Simulation summary

## GeSeSnTe (11-20) surface (#160), 19.1 Å film
vdW-DF-C09 results
calculated electronic band gap: 0.56 eV

## cubic stannous telluride (001) surface, 9.4 Å film
r2SCAN results
calculated electronic band gap: 0.44 eV
lab value: bulk SnTe (Fm-3m): band gap = 0.18 eV

## As4GaIn4Sb (11-20) surface (#160), 6.5 Å film
LAK results
calculated electronic band gap: 0.63 eV

## In3Y, (111)-oriented film, about 11 Å thick
PBE results
calculated electronic band gap: 0.00 eV

## Co2Cu (#10)
r2SCAN results
calculated electronic band gap: 0.00 eV

## FeZr2 (101) surface (#140), 4.2 Å film
r2SCAN results
calculated electronic band gap: 0.00 eV
lab value: bulk FeZr2 (C16, I4/mcm): band gap = 0 eV (a metal, no gap)

## M'-yttrium orthotantalate (010) surface, 11.1 Å film
PBE results
calculated electronic band gap: 4.15 eV
lab value: YTaO4 (P2/c): optical gap = 5.1 eV (at an unstated temperature, from absorption and luminescence, on a powder)

## CaZnO2 (Cmmm)
r2SCAN results
calculated electronic band gap: 2.19 eV

## Ir3Se5Te (#8)
PBEsol results
calculated electronic band gap: 0.00 eV

## SeTeW (#186), two-dimensional crystal, 2 layers
rev-vdW-DF2 results
calculated electronic band gap: 0.85 eV

## vacancy-ordered double perovskite cesium hexabromoplatinate(IV), (110) slab, 11.7 Å film
PBE results
calculated electronic band gap: 1.40 eV
lab value: bulk Cs2PtBr6 (Fm-3m): optical gap = 1.88 eV (powder)

## ordered Ga0.5Al0.5As (11-20) surface (#156), 16.0 Å film
PBEsol results
calculated electronic band gap: 1.06 eV

## O6Pb2VY (#38)
PBEsol results
calculated electronic band gap: 2.28 eV

## Al2Si2Sr (11-20) surface (#164), 6.3 Å film
WC results
calculated electronic band gap: 0.00 eV

## AlC2V (10-10) surface (#186), 14.2 Å film
PBEsol results
remark: doubtful: the gap is so narrow that the bands may be crossed or inverted
calculated electronic band gap: 0.02 eV

## GeO8SiSn2 (#71)
PW91 results
calculated electronic band gap: 1.49 eV

## PbSnSTe (R3m), (11-20) surface, 8.8 Å film
HSE06@PBE results
calculated electronic band gap: 1.42 eV

## BiSbSe2Te (#166), two-dimensional crystal, 1 layer
HSE06 results
calculated electronic band gap: 1.35 eV
lab value: bulk BiSbSe2Te (alloy, R-3m): band gap = 0.26 eV (5 K, onset of infrared transmittance)

## AsO4P (#62)
HSE06@PBE results
calculated electronic band gap: 6.36 eV

## AlAs2Ga2Sb (100) surface (#119), 8.4 Å film
PBE+D3(BJ) results
calculated electronic band gap: 0.80 eV

## bcc elemental iron (001) surface, 4.3 Å film
LDA results
calculated electronic band gap: 0.00 eV
lab value: bulk Fe (Im-3m): band gap = 0 eV (a metal, no gap)

## CdO (F-43m)
SCAN results
calculated electronic band gap: 0.00 eV
lab value: CdO (Fm-3m): optical gap = 2.5 eV (direct)

## GeHfO8Sn2 (#47)
HSE06@PBE results
calculated electronic band gap: 3.11 eV

## B2 CuPd (110) surface, 8.5 Å film
r2SCAN results
calculated electronic band gap: 0.00 eV
lab value: bulk CuPd (Pm-3m): band gap = 0 eV (metallic, no gap)